According to PET-OMat-S (machine-learned potential), Cu1 Nb2 in P4/nmm has a volume of 16.4 Å³ per atom.
According to mBEEF, O8 Si1 Ti1 Zr2 in Pm has a volume of 12.1 Å³ per atom.
At the DFT-r2SCAN level, LiTaO2 in P63/mmc shows a volume of 9.5 Å³ per atom.
According to DFT-PBEsol, Ac1 Cu1 O1 S1 in P4/nmm has a volume of 17.5 Å³ per atom.
According to DFT-r2SCAN, B3 C5 Ce1 U3 in Pmm2 has a volume of 11.9 Å³ per atom.
According to PET-OMat-S (machine-learned potential), Cu2Al2Se2TeS in P1 has a volume of 22.6 Å³ per atom.
At the DFT-r2SCAN level, In1 La3 Mg3 Pd2 in P-62m shows a volume of 25.2 Å³ per atom.
According to CHGNet 0.3.0 (machine-learned potential), ErPtSb in F-43m has a volume of 23.7 Å³ per atom.
According to DFT-HSE06, Cs3 Rb1 S8 Sc4 in R3m has a volume of 25.6 Å³ per atom.
According to DFT-HSE06, cubic perovskite rubidium lead bromide has a volume of 41.9 Å³ per atom.
According to DFT-PBEsol, Co1 Fe1 Ga1 Ta1 in F-43m has a volume of 12.6 Å³ per atom.
According to SevenNet-l3i5 (machine-learned potential), Ba1 O6 Ru2 Sr1 in P6$_{3}$/mmc has a volume of 13.6 Å³ per atom.
According to DFT-r2SCAN, BaPdInGa in R3m has a volume of 27.0 Å³ per atom.
According to DFT-PBEsol, MnSc2FeO6 in R-3 (remark: not the ground state) has a volume of 10.5 Å³ per atom.
At the PET-MAD-S 1.6 (machine-learned potential) level, Mg3 S2 Te1 in Cm shows a volume of 26.0 Å³ per atom.
According to DFT-PBEsol, MnCo3Ni6 in P21/m has a volume of 10.6 Å³ per atom.
At the PET-OMat-S (machine-learned potential) level, CrCo4 in I4/m shows a volume of 10.9 Å³ per atom.
According to MACE-MPA-0 (machine-learned potential), Ag1 Cr2 Cu1 S6 Sb1 in C2 has a volume of 22.1 Å³ per atom.
According to rev-vdW-DF2, S5 Ta2 Te1 W1 in Cm has a volume of 20.6 Å³ per atom.
According to DFT-r2SCAN, Hg1 In1 Pd10 Se2 in I4/mmm has a volume of 16.6 Å³ per atom.
At the DFT-HSE06 level, In1 La2 Sc1 Se6 in Pm shows a volume of 28.1 Å³ per atom.
According to r²SCAN+SOC, In1 Pt2 Ti2 in P4/mbm has a volume of 17.1 Å³ per atom.
At the EAM (force field) level, Al1 Au8 Pd2 in C2/m shows a volume of 16.6 Å³ per atom.
According to DFT-HSE06, LiNbO3-type magnesium titanate has a volume of 10.1 Å³ per atom. As measured, MgTiO3 (R-3) has a volume of 10.25 Å³/atom (diffraction).
According to BEEF-vdW, Hg2 Se1 Te3 Zn2 in Cm has a volume of 32.5 Å³ per atom.
At the EAM (force field) level, Co5 Ni1 Pt6 in Immm shows a volume of 12.8 Å³ per atom.
At the WC level, O1 S1 Si1 in I2$_{1}$2$_{1}$2$_{1}$ shows a volume of 17.8 Å³ per atom.
According to DFT-HSE06, Y4Ga2SnGe3 in Cm has a volume of 22.5 Å³ per atom.
According to DFT-PBEsol, As5 Hf1 La4 in I4 has a volume of 26.3 Å³ per atom.
According to DFT-r2SCAN, Cu1 Mo1 in P4/mmm has a volume of 13.6 Å³ per atom.
At the EAM (force field) level, Co3PtNi2 in C2/m shows a volume of 11.5 Å³ per atom.
According to BEEF-vdW, Hf1 S2 Te2 W1 in Cm has a volume of 25.0 Å³ per atom.